Computed values

Au$_{7}$Ag$_{3}$Sn$_{2}$Bi$_{3}$ in #156, external pressure of 1.5 GPa by optB88-vdW -> atomic volume 23.3 Å³ per atom
GaBO$_{2}$S in #46, +3.6% shear deformation between [010] and [001] by AM05 -> computed minimum direct band gap 2.220 eV
Ga$_{4}$Al$_{4}$NP$_{7}$ in #8, +3.6% shear deformation between [001] and [010] by r²SCAN -> computed minimum direct band gap 0.590 eV
W$_{3}$S$_{5}$Se in #8, +2% biaxial strain parallel to (001) by HSE06@PBE -> computed energy gap 1.25 eV
cubic RbCdF3 in Pm-3m by r²SCAN -> computed energy gap 3.96 eV
PbZnSeTe in #160 by PBEsol (remark: without LO-TO splitting) -> ω$_{max}$(Γ) 190 cm-1
Ge₄STeSe₂ in #6 by SCAN -> computed energy gap 0.82 eV
cubic BaFeO$_{3}$ by RPBE -> density of states within about 0.2 eV of the Fermi energy 0.232 states/eV per atom, spin polarization ratio near the Fermi energy -0.97 %, highest spin moment of any atom 3.097 μ_B
GeHf5N8 in I-4, +2% biaxial strain in the (001) plane, other dimensions held by PBE -> mean nearest-neighbor separation 1.985 Å, minimum first-shell distance around N 1.916 Å, maximum distance from N to its first-shell neighbors 2.272 Å
B2 ScAg in #221 by r²SCAN -> density of states within about 0.2 eV of the Fermi energy 0.704 states/eV per atom, mean carrier speed at the Fermi energy 5.282 10⁵ m/s, isotropic shear modulus μ (Hill approximation) 36.50 GPa, E$_{Hill}$ 96.37 GPa, elastic tensor component C$_{11}$ 121.3 GPa, elastic tensor component C$_{12}$ 73.35 GPa
ordered Sn$_{0.5}$Ge$_{0.5}$O in #8 by r²SCAN -> reciprocal of the direction-averaged inverse hole effective mass 1.032 m_0
Ca2RuSnO6 in P4/mmm, on the lattice of Pb2RuSnO6 by PBEsol -> net magnetization 0.20 μB per atom
NiInSn in #8 by LDA -> crystallographic density D$_{x}$ 8.644 g/cc, mean nearest-neighbor separation 2.613 Å, lattice parameter a 14.26 Å, unit cell dimension b 4.277 Å, unit cell dimension c 6.090 Å, interaxial angle β in the conventional cell 115.0 degrees
HfSi$_{3}$O$_{8}$ in #5 by PBE -> m$_{e}$* 0.60 m_0
Ca$_{2}$TiMnO$_{6}$ in #123 by PET-OMat-S (machine-learned potential) (remark: not the ground state) -> elastic tensor component C$_{44}$ 92.23 GPa
L1₂-ordered Pt$_{3}$Ag, +1.5% biaxial strain parallel to (110) by LDA -> atomic volume 15.3 Å³ per atom; vs experiment: unstrained Pt3Ag (Pm-3m): volume = 14.83 Å³/atom (diffraction)